With r²SCAN, we obtain for GaAlNAs (R3m) (lattice parameters set to GaAlNP values) a DOS near EF (about ±0.2 eV) of 0.095 states/eV per atom.
Calculations on HfTiNS (P63mc) with r²SCAN+SOC yield a DOS near EF (about ±0.2 eV) of 0.426 states/eV per atom.
With HISS+SOC, we obtain for ScHfCu2 (I4/mmm) a DOS near EF (about ±0.2 eV) of 0.551 states/eV per atom and a Fermi velocity averaged over the Fermi surface of 5.129 10⁵ m/s.
With SCAN+rVV10, we obtain for Sc2NiAs (Amm2) a DOS near EF (about ±0.2 eV) of 0.518 states/eV per atom and a Fermi velocity averaged over the Fermi surface of 3.106 10⁵ m/s.
With optB88-vdW, we obtain for SrAg₂PbGe (Imm2) (lattice parameters set to SrAg₂GaGe values) a DOS near EF (about ±0.2 eV) of 0.310 states/eV per atom.
With r²SCAN, we obtain for TaRhIr₂ (P4/mmm) a DOS near EF (about ±0.2 eV) of 0.355 states/eV per atom, a Fermi velocity averaged over the Fermi surface of 6.390 10⁵ m/s, a G_Hill of 202.7 GPa, a modulus of elasticity (Hill average) of 504.6 GPa, a C11 of 536.1 GPa and a C12 of 213.5 GPa.
With HSE, we obtain for CoAl (Pmmn) (remark: doubtful: it relaxed to a cell whose proportions differ from the given one's by over 8%) a DOS near EF (about ±0.2 eV) of 0.229 states/eV per atom, a DOS spin polarization near EF of -33.66 % and a largest local magnetic moment (spin contribution) of 1.839 Bohr magnetons.
Calculations on Ta₂Al₃ (C2/m) (lattice parameters set to V₂Al₃ values) with r²SCAN yield a DOS near EF (about ±0.2 eV) of 0.363 states/eV per atom, an isotropically averaged Drude plasma energy of 4.353 eV and a direction-averaged resistivity scaling figure of merit (ρ0λ) of 15.00 10⁻¹⁶ Ω m².
With LDA, we obtain for Mn₄TlAl (Cmmm) a DOS near EF (about ±0.2 eV) of 1.002 states/eV per atom.
With HSE, we obtain for Sc2AuGa3 (P3m1) a DOS near EF (about ±0.2 eV) of 0.178 states/eV per atom, a G_Hill of 61.33 GPa, a modulus of elasticity (Hill average) of 151.6 GPa, a C11 of 191.4 GPa, a C12 of 85.43 GPa and a C13 of 45.01 GPa.
With LDA, we obtain for Ir (R-3m) a DOS near EF (about ±0.2 eV) of 1.033 states/eV per atom, a Fermi velocity averaged over the Fermi surface of 5.535 10⁵ m/s and a structural energy difference ΔE relative to the fcc phase of 55.72 meV/atom.
Calculations on Ti₃AgGa₂ (P4/mmm) with GGA-PBEsol yield a DOS near EF (about ±0.2 eV) of 0.896 states/eV per atom.
With GGA-PBEsol, we obtain for PrMnSi (P4/nmm) (lattice parameters set to PrRhSi values) a DOS near EF (about ±0.2 eV) of 2.662 states/eV per atom, a DOS spin polarization near EF of 37.88 % and a largest local magnetic moment (spin contribution) of 1.991 Bohr magnetons. In the lab, unstrained PrMnSi (Pmmn) shows an ordered moment of 2.86 μB (for Mn, 2 K, neutron powder diffraction).
Calculations on VFeSb (P6₃/mmc) (under uniaxial strain of +3% in the [11̄00] direction) with GGA-PBEsol yield a DOS near EF (about ±0.2 eV) of 1.395 states/eV per atom, an E(ε) − E(0) of 6.259 meV/atom and a tension-positive uniaxial stress of 4.218 GPa.
With rVV10, we obtain for PdSn (P6₃/mmc) a DOS near EF (about ±0.2 eV) of 0.539 states/eV per atom and a Fermi velocity averaged over the Fermi surface of 7.569 10⁵ m/s.
With GGA-PBEsol, we obtain for HgP₂ (C2/m) a DOS near EF (about ±0.2 eV) of 0.374 states/eV per atom and a Fermi velocity averaged over the Fermi surface of 7.614 10⁵ m/s.
With LDA, we obtain for MgCu4Tl (F-43m) a DOS near EF (about ±0.2 eV) of 0.442 states/eV per atom.
Calculations on FeNiP (P6̄2m) (strained +5.4% in shear between [112̄0] and [0001]) with r²SCAN yield a DOS near EF (about ±0.2 eV) of 0.617 states/eV per atom, a DOS spin polarization near EF of -32.67 %, a largest local magnetic moment (spin contribution) of 2.381 Bohr magnetons, an E(ε) − E(0) of 8.923 meV/atom and a tangential stress of 4.792 GPa.
Calculations on CuIn₂SnBi (P3m1) (lattice parameters set to AuIn₂SnBi values) with LDA yield a DOS near EF (about ±0.2 eV) of 0.524 states/eV per atom.
With vdW-DF3-opt2, we obtain for La3As2Bi (P-3m1) a DOS near EF (about ±0.2 eV) of 0.203 states/eV per atom.
Calculations on Y₂ScMg (P4mm) with LDA yield a DOS near EF (about ±0.2 eV) of 1.363 states/eV per atom and a Fermi velocity averaged over the Fermi surface of 2.285 10⁵ m/s.
Calculations on Pb₃ZnSTe₃ (R3m) (lattice parameters set to Hg₃ZnSTe₃ values) with GGA-PBEsol yield a DOS near EF (about ±0.2 eV) of 0.409 states/eV per atom.
Calculations on BaSrFe₂O₆ (Fm3̄m) with HSE12s yield a DOS near EF (about ±0.2 eV) of 0.093 states/eV per atom, a DOS spin polarization near EF of 100 % and a largest local magnetic moment (spin contribution) of 3.933 Bohr magnetons.
With r²SCAN, we obtain for RuNiCu (P3m1) a DOS near EF (about ±0.2 eV) of 1.039 states/eV per atom and a Fermi velocity averaged over the Fermi surface of 3.398 10⁵ m/s.